r²SCAN gives Ti4Fe3Co9 [Pm-3m] a formation energy of -0.27 eV per atom.
r²SCAN predicts that RhBe [P2_13] has a formation energy of -0.41 eV per atom.
r²SCAN predicts that Mn2RhAl [I4/mmm] has a formation energy of -0.47 eV per atom.
GGA-PBEsol predicts that ZrCuSiAs [P4/nmm] has a formation energy of -0.69 eV per atom.
HSE gives CaBeSbH [P3m1] a formation energy of -0.64 eV per atom.
r²SCAN gives YBe2Si2 [I4/mmm] (no spin) a formation energy of -0.34 eV per atom.
r²SCAN gives NaFeS2 [Pna2_1] a formation energy of -0.91 eV per atom.
r²SCAN predicts that Zr2Ir3Si [R-3m] has a formation energy of -0.98 eV per atom.
r2SCAN+U predicts that Rb2NiAuF6 [P4/mmm] has a formation energy of -2.22 eV per atom.
r2SCAN+U gives FeScIrO6 [P42nm] a formation energy of -1.89 eV per atom.
r²SCAN gives Ba5Mn2Te2F10 [R-3m] a formation energy of -3.39 eV per atom.
GGA-PBE gives K2NbVF6 [Fm-3m] a formation energy of -2.43 eV per atom.
r²SCAN gives Ti3VFe5Al [R-3m] a formation energy of -0.23 eV per atom.
GGA-PBE predicts that Mg4Pd [P4/nbm] has a formation energy of -0.24 eV per atom.
r2SCAN+U gives PdF2-type cobalt fluoride a formation energy of -2.34 eV per atom. Experimentally, CoF2 (P42/mnm) has a formation enthalpy of -692 kJ/mol, or -2.391 eV/atom (single crystal, 298 K).
r²SCAN predicts that CaCu2S2 [Pnnm] has a formation energy of -1.07 eV per atom.
r²SCAN gives LaGaAl [P-6m2] a formation energy of -0.69 eV per atom.
HSEsol predicts that Cs2CuSbBr6 [Amm2] has a formation energy of -1.15 eV per atom.
r²SCAN gives Ca4EuO5 [I4/m] a formation energy of -3.15 eV per atom.
HSEsol gives NaAgSnSe2 [Pmn2_1] a formation energy of -0.59 eV per atom.
r2SCAN+rVV10 gives BaTaO2(OH)3 [P1] a formation energy of -2.29 eV per atom.
GGA-PBE predicts that nickel(II) bromide [R-3m] has a formation energy of -0.40 eV per atom. When it is measured, the formation enthalpy is -212.1 kJ/mol (298 K).
DFT-LDA gives Zr5Sn3P [P6_3/mcm] a formation energy of -0.95 eV per atom.
r2SCAN+rVV10 gives magnesium tellurite [R-3] a formation energy of -1.94 eV per atom.